At the PBEsol level, monoclinic ordered In0.5Ga0.25Al0.25Sb0.25As0.75 (Cm) shows a mean Sb–neighbor distance (4 nearest neighbors) of 2.702 Å and a mean As–neighbor distance (4 nearest neighbors) of 2.566 Å. At the PBEsol level, a 2D sheet of WSSe shows a calculated width of the largest electronic gap close to EF of 1.819 eV and a calculated E_LUMO − E_HOMO of 1.819 eV. At the PBE level, a neutral In vacancy (site 1 of 3) in In3AlN4 (R3m) (32-atom cell) (remark: doubtful: the moment doesn't fit the electron count, so bands are partly filled on this k-mesh) shows a calculated E_LUMO − E_HOMO of 0.000 eV. According to rSCAN, LiBi (P4/mmm) (remark: doubtful: it includes the strain energy of another functional's geometry) has a formation energy of -0.39 eV atom⁻¹. At the PET-MAD-S 1.6 (machine-learned potential) level, the (010) surface of Mo2C (Pbcn) (6.1 Å film) shows a surface energy of 3.07 J/m². At the PET-OMAD-S+D3(BJ) (machine-learned potential) level, a 2D sheet of monoclinic ordered Hf0.5Zr0.5S2 (P2/m) (layer number N = 1) shows a cleavage energy Ecl of 0.67 J/m². According to LDA, rhombohedral WS2 has a volume of 17.1 Å³/atom. In the lab, it shows a volume of 17.74 Å³/atom (diffraction). According to r2SCAN, a (0001)-oriented surface of hcp Cu (10.3 Å thick) has an electron work function of 4.86 eV. As measured, Cu (Fm-3m) has a work function of 4.59 eV. According to PBE, a neutral Hg monovacancy in cubic BaHg (Pm-3m) (simulation box of 32 atoms) has a D(E) averaged from about 0.4 eV below to about 0.4 eV above EF of 0.837 states/eV per atom. According to PBEsol, a sheet of 1T-PtSe2 (P-3m1) (3 layers) has an electron work function of 4.72 eV. At the PBE level, cubic ordered Mg0.25Zn0.75Se (P-43m) shows a formation energy of -0.83 eV atom⁻¹. At the PBEsol level, orthorhombic W2CoNi (Pmmm) shows a D(E) averaged from about 0.2 eV below to about 0.2 eV above EF of 0.683 states/eV per atom and a mean carrier speed at the Fermi energy of 3.887 10⁵ m/s. At the PBEsol level, a (001)-oriented surface of cubic Fe (Fm-3m) (11.9 Å thick) (remark: doubtful) shows a D(E) averaged from about 0.2 eV below to about 0.2 eV above EF of 1.948 states/eV per atom. At the PBEsol level, a Zn substitutional on Cu in orthorhombic TiPtCuAl3 (Amm2) (25% Zn-doped) shows a lattice constant a of 3.884 Å, a b lattice parameter of 3.694 Å, a c-axis length of 12.09 Å, a ⟨d⟩ from the doped site to its 12 NNs of 2.750 Å and a per-atom volume change ΔV/V0 of 0.744 %. According to PBEsol, orthorhombic PtCuAl4 (Cmme) has a D(E) averaged from about 0.4 eV below to about 0.4 eV above EF of 0.393 states/eV per atom. At the BLYP level, a (11-20)-oriented surface of trigonal LuYO3 (P3m1) (7.2 Å thick) shows an E_vac − E_VBM of 3.99 eV. According to PBE, a Zr substitutional on Hf in tetragonal HfSnO4 (I41/amd) (sublattice concentration 1/4) has a calculated width of the largest electronic gap close to EF of 2.478 eV and a calculated E_LUMO − E_HOMO of 2.478 eV. According to PBEsol, Nb substituting for Ta (next to 2 As and 4 P) in Ta2AsP (Imm2) (5.56% Nb) has a lattice constant a of 3.352 Å, a b lattice parameter of 3.391 Å, a c-axis length of 11.45 Å, a ⟨d⟩ from the doped site to its 6 NNs of 2.562 Å and a per-atom volume change ΔV/V0 of 0.021 %. At the PBE level, a 2D sheet of monoclinic HfSn2S6 (C2/m) (layer number N = 1) shows an E_vac − E_VBM of 6.86 eV. At the HSE06@PBE level, a (001)-oriented surface of monoclinic AlPO4 (P21) (9.0 Å thick) shows a calculated lowest direct band-gap energy E_dir of 5.647 eV. At the r2SCAN level, a (100)-oriented surface of monoclinic Ni3Te2 (P21/m) (12.2 Å thick) shows a D(E) averaged from about 0.2 eV below to about 0.2 eV above EF of 0.895 states/eV per atom. According to PBEsol, a (110)-oriented film of GaN (around 11 angstroms thick, outermost gallium swapped out for indium) has a calculated energy gap of 0.22 eV. At the PET-OMat-S (machine-learned potential) level, rhombohedral ordered In0.2Al0.8Sb (R3m) shows a lowest optical phonon frequency at Γ (imaginary shown as negative) of 29.16 1/cm. At the LDA level, Sn4SeSO6 (R3m) shows an electron effective mass of 0.28 m_e. According to PBEsol, the (11-20) surface of hexagonal WSi2 (P6222) (5.3 Å film) has an electron work function of 4.70 eV. Experiment gives WSi2 (I4/mmm) a work function of 4.7 eV (approximate mid-value of reported values). At the PBE level, a neutral N interstitial in GeSi5N8 (Pm) (28-atom cell, from the pure elements) shows an E_f of 5.14 eV. At the WC level, IrRuNi2Cu4Al8 (Immm) shows a D(E) averaged from about 0.4 eV below to about 0.4 eV above EF of 0.366 states/eV per atom. According to TPSS, trigonal InGa2Al3P6 (P31m) has an electron effective mass of 0.30 m_e. At the PBEsol level, a neutral Se vacancy in a sheet of GeSSe (36-atom cell) shows a calculated E_LUMO − E_HOMO of 0.000 eV. According to MS2, a sheet of Al4TeSeSO (remark: doubtful: it includes the strain energy of another functional's geometry) has a formation energy of -1.02 eV atom⁻¹. According to PBEsol, monoclinic SnGeSi10 (Pm) has a mean Ge–neighbor distance (4 nearest neighbors) of 2.445 Å and a mean Sn–neighbor distance (4 nearest neighbors) of 2.553 Å. At the PET-OMat-S (machine-learned potential) level, orthorhombic In3PAs2 (Imm2) shows a volume of 28.5 Å³/atom.